r²SCAN predicts that CrRu2MgZn (Pmmn, #59) ((100) biaxial strain, ε = +1.5%) has a volume of 14.2 Å³ per atom.
r²SCAN predicts that NbTaInC (P-3m1, #164) has a volume of 15.7 Å³ per atom.
PET-OMAD-S (machine-learned potential) predicts that NaLiTa2S4 (P-3m1, #164) has a volume of 16.3 Å³ per atom.
SevenNet-0 (machine-learned potential) predicts that Pb6CdSnTe8 (P2/m, #10) has a volume of 34.2 Å³ per atom.
SG4 gives V4W3 (R-3m, #166) a volume of 14.1 Å³ per atom.
optB88-vdW predicts that CoCu (Pm-3m, #221) has a volume of 11.4 Å³ per atom.
optPBE-vdW gives C6H4BrNO (P2_1, #4) a volume of 12.3 Å³ per atom. Experimentally, it has a volume of 11.84 Å³/atom (100 K, diffraction).
rev-vdW-DF2 gives SnGe3O6 (R3) a volume of 14.7 Å³ per atom.
SevenNet-l3i5 (machine-learned potential) gives PbO2 (Pnma) a volume of 14.0 Å³ per atom. As measured, PbO2 (P42/mnm) has a volume of 13.88 Å³/atom (diffraction).
rev-vdW-DF2 predicts that VSnIrS6 (Cm, #8) has a volume of 19.4 Å³ per atom.
GGA-PBEsol predicts that Na2CoSnSe4 (I-4, #82) has a volume of 26.9 Å³ per atom.
LDA predicts that Nb7Ni (Im-3m, #229) has a volume of 16.1 Å³ per atom.
r²SCAN gives Al2PAs (P-4m2, #115) a volume of 21.6 Å³ per atom.
GGA-PBEsol predicts that Pt3Au8 (C2/m, #12) has a volume of 16.4 Å³ per atom.
r²SCAN predicts that Al5N3Sb2 (I4/mmm, #139) has a volume of 15.6 Å³ per atom.
GGA-PBEsol gives Ga6NP5 (P3m1, #156) ((0001) biaxial strain, ε = -0.5%) a volume of 18.5 Å³ per atom.